Calculated properties

1. HfSi2 (P6222): PBEsol atomic volume 16 A^3/atom [expt.: HfSi2 (Cmcm): volume = 16.23 Å³/atom (diffraction)]
2. Pt3Si (Pm-3m): HSE06 density of states N(E) averaged over approximately EF ± 0.2 eV 0.264 states/eV per atom, average Fermi velocity 3.992 10⁵ m/s, Voigt–Reuss–Hill shear modulus 67.10 GPa, E_Hill 185.2 GPa, elastic stiffness c11 330.4 GPa, elastic stiffness c12 222.1 GPa